formula, space group, system, method, atomic volume [Å³ per atom], measured
VMnKF6, "P312, no. 149", under biaxial strain of -3% in the (0001) plane, GGA-PBEsol, 15.6, -
SbNi2GaO6, "R3, no. 146", -, MACE-MPA-0 (machine-learned potential), 10.7, -
NiPt2Co2, "Imm2, no. 44", -, CHGNet 0.3.0 (machine-learned potential), 12.9, -
ordered RbMg0.5Cd0.5F3, "Fm-3m, no. 225", -, vdW-DF-cx, 15.5, -
NiTi2ZrSi4, "Pm, no. 6", under biaxial strain of -3.6% in the (001) plane, TPSS, 15.2, -
KZnAs, P63/mmc, -, GGA-PBEsol, 25.8, volume = 26.43 Å³/atom (diffraction)
Rb3Na6SbAs2O12, I222, -, HSE06 hybrid DFT, 16.5, -
C6H6N2OS2, "P21, no. 4", -, r²SCAN+D3(BJ), 11.2, "volume = 11.79 Å³/atom (203 K, diffraction)"
ordered Zn0.5Mg0.5Se, "Cm, no. 8", Cm ordering, r2SCAN meta-GGA, 24.4, -
Ga2Al4As3N3, P3m1, -, GGA-PBEsol, 16.0, -
BeAs2, "C2/c, no. 15", under biaxial strain of -1.6% in the (001) plane, HSE06 hybrid DFT, 18.3, -
β-MoGe2, I4/mmm, -, MACE-MPA-0 (machine-learned potential), 15.7, MoGe2 (Pnma): volume = 15.65 Å³/atom (diffraction)
ZnLaMg2Sb3, "P63/mmc, no. 194", -, r2SCAN meta-GGA, 30.3, -
AgAu4Pd, "F-43m, no. 216", -, r2SCAN meta-GGA, 18.5, -
Al4PdCo2, "Imm2, no. 44", -, r2SCAN meta-GGA, 13.2, -
In2B2As3Sb, "Fmm2, no. 42", -, r2SCAN meta-GGA, 21.7, -
Ga6N4PAs, "P3m1, no. 156", -, optB88-vdW, 15.2, -
TaTiHf2O8, "C2/m, no. 12", -, PET-OMat-S (machine-learned potential), 12.1, -
zinc-blende BeTe, -, under biaxial strain of -0.8% in the (111) plane, GFN1-xTB (tight binding), 21.1, -
Pt5Co2Fe, "Cmmm, no. 65", -, GGA-PBEsol, 13.6, -
C4H10Se, "P1, no. 1", -, HSE06+D3, 9.7, -
AlTiMg2, "P4/mmm, no. 123", -, WC, 18.1, -
YBaSe2Cl, "P4/mmm, no. 123", -, DFT-LDA, 29.6, -
IrLaSi, "P213, no. 198", pressurized to 2 GPa, r2SCAN meta-GGA, 21.6, IrLaSi (P213) at ambient pressure: volume = 21.47 Å³/atom (diffraction)